Simulation summary

Si2GeO6 (space group #5), under biaxial strain of +2.25% in the (001) plane, other dimensions fixed by DFT-PBE (remark: doubtful) -> directionally averaged hole effective mass (harmonic mean) 3.362 m_e
gallium(II) sulfide, 2D sheet by HSE06@PBE -> ionization potential (IP) 6.53 eV
Ag-Au-Pd-In compound AgAuPd2In8 (space group #89) by DFT-r2SCAN (remark: doubtful) -> density of electronic states g(E) within roughly 0.4 eV on either side of the Fermi level 0.356 states/eV per atom
rhombohedral BiAlO3 (space group R3c) by DFT-PBEsol -> lattice parameter a 5.374 Å, cell length c 13.30 Å, ρ 8.507 g/cm³, average nearest-neighbor distance 1.974 Å, minimum first-shell distance around O 1.886 Å [expt.: a = 5.375, c = 13.391 Å (powder), density = 8.201 g/cm³ (perovskite, from unit-cell volume)]
half-Heusler MnPtSn (space group F-43m) by DFT-PBE -> lowest zone-centre optic mode frequency (negative when imaginary) 154.2 cm^-1
VWO5 (vanadium tungsten oxide) (space group #38) by DFT-r2SCAN -> density of electronic states g(E) within roughly 0.2 eV on either side of the Fermi level 0.195 states/eV per atom, degree of spin polarisation around EF 85.50 %, maximum spin magnetic moment on a single atom 0.767 Bohr magnetons
hcp palladium, hcp (A3) input geometry by GFN1-xTB (tight binding) -> volume 15.9 Å^3/atom [expt.: Pd (Fm-3m): volume = 14.71 Å³/atom (diffraction)]
tin monoxide (space group #31) by r2SCAN+rVV10 -> calculated direct band gap 2.328 eV [expt.: SnO (P4/nmm): smallest direct gap = 2.5 eV]
Sn2Si4C5Ge (space group #156) by DFT-r2SCAN -> lattice parameter a 3.356 Å, cell length c 16.90 Å, ρ 4.859 g/cm³, average nearest-neighbor distance 1.980 Å, minimum first-shell distance around C 1.857 Å, maximum first-shell bond length around carbon 2.213 Å
Pd4InBi (space group P-6m2) by PET-OMat-S (machine-learned potential) -> K0 117 GPa
ordered Ga0.5Al0.5Sb (space group #156) by PBE+D3 -> volume 29.5 Å^3/atom
La3AlC (space group Pm-3m), -3% biaxial strain in the (001) plane by PBE+D3(BJ) -> E_strained − E_unstrained 20.43 meV atom⁻¹, mean biaxial stress (tension positive) -4.165 GPa
AsSb3Se2Te4 (space group #6) by PBE+D3(BJ) -> average nearest-neighbor distance at the 6-coordinate As site 2.842 Å
Sr2ZrRuO6 (strontium zirconium ruthenium oxide) (space group #87), (001) biaxial strain, ε = +1.5% by DFT-r2SCAN -> volume 13.3 Å^3/atom
Ag4InGe (silver indium germanide) (space group #187) by PET-MAD-S 1.6 (machine-learned potential) -> E_form 0.11 eV per atom
SiGa (space group I-4m2) by PW91 -> volume 17.5 Å^3/atom
RbAgI2 (rubidium silver iodide) (space group #164), at p = 4 GPa by DFT-HSE06 -> calculated direct band gap 3.773 eV
ordered Mg0.5Hg0.5Te (space group #160) by BLYP -> volume 38.3 Å^3/atom
CsCl-type RuSi (space group Pm-3m), -1.5% uniaxial strain along [001] by DFT-PBEsol (remark: without LO-TO splitting) -> highest optical phonon frequency at Γ 248 cm^-1
Ga2AlN3 (gallium aluminum nitride) (space group #156), (0001) biaxial strain, ε = +1% by DFT-r2SCAN -> conduction-band effective mass 0.21 m_e
KLiTe (space group P4/nmm), +3% biaxial strain in the (001) plane by DFT-PBEsol -> lattice parameter a 4.921 Å, cell length c 7.456 Å, ρ 3.194 g/cm³, average nearest-neighbor distance 3.069 Å, minimum first-shell distance around Li 2.862 Å, maximum first-shell bond length around lithium 2.862 Å [expt.: unstrained KLiTe (P4/nmm): a = 4.839 Å (Guinier X-ray powder diffraction)]
Tl3ClBr2 (space group #187), (0001) biaxial strain, ε = -2.4% by rSCAN -> calculated direct band gap 2.497 eV
ordered Hf0.5Zr0.5O2 (space group #115), at p = 3 GPa by DFT-PBE -> calculated direct band gap 4.355 eV
ordered Ba0.5Sr0.5Pd2P2 (space group #12) by DFT-PBEsol -> density of electronic states g(E) within roughly 0.2 eV on either side of the Fermi level 0.393 states/eV per atom